{"compound": "SbPO4", "space_group": "Cmcm", "method": "MACE-MPA-0 (machine-learned potential)", "remark": "without LO-TO splitting", "highest-frequency Γ mode without LO–TO splitting [cm^-1]": 986, "lab value": "SbPO4 (monoclinic layered, P21/m): highest zone-centre phonon 1053 cm⁻¹ (powder, 300 K, Raman scattering)"}
{"compound": "BiSb3S4Te2", "space_group": "Cm, #8", "method": "rVV10", "remark": "without LO-TO splitting", "highest-frequency Γ mode without LO–TO splitting [cm^-1]": 236}
{"compound": "La4Sc", "space_group": "R-3m, #166", "system": "at 1.5 GPa", "method": "PET-MAD-S 1.6 (machine-learned potential)", "remark": "without LO-TO splitting", "highest-frequency Γ mode without LO–TO splitting [cm^-1]": 138}
{"compound": "zinc fluorotitanate", "space_group": "Fm-3m, #225", "method": "PET-MAD-S 1.6 (machine-learned potential)", "remark": "without LO-TO splitting", "highest-frequency Γ mode without LO–TO splitting [cm^-1]": 660}
{"compound": "CsKScBiSe4", "space_group": "P2/m", "method": "PET-OMAD-S (machine-learned potential)", "remark": "without LO-TO splitting", "highest-frequency Γ mode without LO–TO splitting [cm^-1]": 232}
{"compound": "Ta3Cu2Al3", "space_group": "P3m1, #156", "method": "EAM (force field)", "remark": "without LO-TO splitting", "highest-frequency Γ mode without LO–TO splitting [cm^-1]": 258}
{"compound": "Cd2HgZnTe4", "space_group": "P3m1, #156", "method": "PBEsol", "remark": "without LO-TO splitting", "highest-frequency Γ mode without LO–TO splitting [cm^-1]": 180}
{"compound": "Sc3GaO", "space_group": "Pm-3m, #221", "method": "PET-OMAD-S (machine-learned potential)", "remark": "without LO-TO splitting", "highest-frequency Γ mode without LO–TO splitting [cm^-1]": 551}
{"compound": "Ga2Al3As5", "space_group": "Cm, #8", "system": "at 4 GPa", "method": "PBEsol", "remark": "without LO-TO splitting", "highest-frequency Γ mode without LO–TO splitting [cm^-1]": 384}
{"compound": "Ni2Ga2Pb", "space_group": "P-3m1, #164", "method": "LDA", "remark": "without LO-TO splitting", "highest-frequency Γ mode without LO–TO splitting [cm^-1]": 271}
{"compound": "RbIBr2", "space_group": "R-3m", "method": "AM05", "remark": "without LO-TO splitting", "highest-frequency Γ mode without LO–TO splitting [cm^-1]": 171}
{"compound": "Ga2TeS", "space_group": "P-3m1, #164", "system": "+4.5% shear strain between [1-100] and [0001]", "method": "rVV10", "remark": "without LO-TO splitting", "highest-frequency Γ mode without LO–TO splitting [cm^-1]": 286}
{"compound": "Li2MgBr4", "space_group": "Cmmm, #65", "system": "+2.25% shear strain between [100] and [001]", "method": "PBEsol", "remark": "without LO-TO splitting", "highest-frequency Γ mode without LO–TO splitting [cm^-1]": 345}
{"compound": "MnRh", "space_group": "Pm-3m", "system": "+0.8% biaxial strain in the (110) plane", "method": "CHGNet 0.3.0 (machine-learned potential)", "remark": "without LO-TO splitting", "highest-frequency Γ mode without LO–TO splitting [cm^-1]": 104}
{"compound": "SiSSe", "space_group": "Ima2", "system": "+2% biaxial strain in the (010) plane", "method": "PBEsol+D3", "remark": "doubtful: it relaxed to a cell whose proportions differ from the given one's by over 8%; without LO-TO splitting", "highest-frequency Γ mode without LO–TO splitting [cm^-1]": 565}
{"compound": "TiNbAl", "space_group": "P63/mmc, #194", "system": "+1.2% shear strain between [11-20] and [1-100]", "method": "HSE06", "remark": "without LO-TO splitting", "highest-frequency Γ mode without LO–TO splitting [cm^-1]": 367}
{"compound": "orthorhombic bismuth trisulfide", "method": "PET-OMat-S+D3(BJ) (machine-learned potential)", "remark": "without LO-TO splitting", "highest-frequency Γ mode without LO–TO splitting [cm^-1]": 296}
{"compound": "1T-titanium(IV) telluride", "space_group": "P-3m1, #164", "system": "+3% shear strain between [1-100] and [11-20]", "method": "LDA", "remark": "without LO-TO splitting", "highest-frequency Γ mode without LO–TO splitting [cm^-1]": 278}
{"compound": "Tl2AlGaS4", "space_group": "I-42m, #121", "method": "r²SCAN", "remark": "without LO-TO splitting", "highest-frequency Γ mode without LO–TO splitting [cm^-1]": 463}
{"compound": "Y2SnS", "space_group": "R-3m, #166", "system": "on the lattice of Y2GeS", "method": "HSEsol", "remark": "without LO-TO splitting", "highest-frequency Γ mode without LO–TO splitting [cm^-1]": 289}
{"compound": "ecandrewsite (zinc metatitanate)", "system": "+2.25% uniaxial strain along [0001], other dimensions held", "method": "r²SCAN", "remark": "without LO-TO splitting", "highest-frequency Γ mode without LO–TO splitting [cm^-1]": 693}
{"compound": "RuCuAl4", "space_group": "R-3m, #166", "method": "PET-MAD-S 1.6 (machine-learned potential)", "remark": "without LO-TO splitting", "highest-frequency Γ mode without LO–TO splitting [cm^-1]": 317}
{"compound": "BaPd2Sn2", "space_group": "C2/m, #12", "system": "+2.4% uniaxial strain along [100], other dimensions held", "method": "r²SCAN", "remark": "without LO-TO splitting", "highest-frequency Γ mode without LO–TO splitting [cm^-1]": 177}
{"compound": "W2Nb", "space_group": "Cmcm", "system": "-1.2% biaxial strain in the (100) plane", "method": "PET-OMAD-S (machine-learned potential)", "remark": "without LO-TO splitting", "highest-frequency Γ mode without LO–TO splitting [cm^-1]": 254}
{"compound": "TiTaGaAl", "space_group": "Pmmm, #47", "method": "r²SCAN", "remark": "without LO-TO splitting", "highest-frequency Γ mode without LO–TO splitting [cm^-1]": 336}
{"compound": "Na6OTe2", "space_group": "Fm-3m", "method": "r²SCAN", "remark": "without LO-TO splitting", "highest-frequency Γ mode without LO–TO splitting [cm^-1]": 436}
{"compound": "VPt2Ni2", "space_group": "C2/m, #12", "method": "SevenNet-0 (machine-learned potential)", "remark": "doubtful: it relaxed to a cell whose proportions differ from the given one's by over 8%; without LO-TO splitting", "highest-frequency Γ mode without LO–TO splitting [cm^-1]": 237}
{"compound": "InAl2N3", "space_group": "I-4m2, #119", "system": "at 5 GPa", "method": "r²SCAN", "remark": "without LO-TO splitting", "highest-frequency Γ mode without LO–TO splitting [cm^-1]": 760}
{"compound": "Ga4SiO8", "space_group": "C2/m, #12", "system": "+1.5% biaxial strain in the (001) plane", "method": "PBEsol", "remark": "without LO-TO splitting", "highest-frequency Γ mode without LO–TO splitting [cm^-1]": 839}
{"compound": "dipotassium tellurate", "space_group": "I4/mmm, #139", "method": "r²SCAN", "remark": "without LO-TO splitting", "highest-frequency Γ mode without LO–TO splitting [cm^-1]": 728}
{"compound": "rock-salt ZrC", "space_group": "Fm-3m", "system": "+1.5% biaxial strain in the (110) plane", "method": "r²SCAN", "remark": "without LO-TO splitting", "highest-frequency Γ mode without LO–TO splitting [cm^-1]": 405, "lab value": "unstrained ZrC (Fm-3m): zone-centre TO phonon 13 THz (zone-centre optical mode, TO and LO not distinguished)"}
{"compound": "SrAu2Si2", "space_group": "I4/mmm, #139", "system": "on the lattice of LaAu2Si2", "method": "HSE06", "remark": "without LO-TO splitting", "highest-frequency Γ mode without LO–TO splitting [cm^-1]": 403}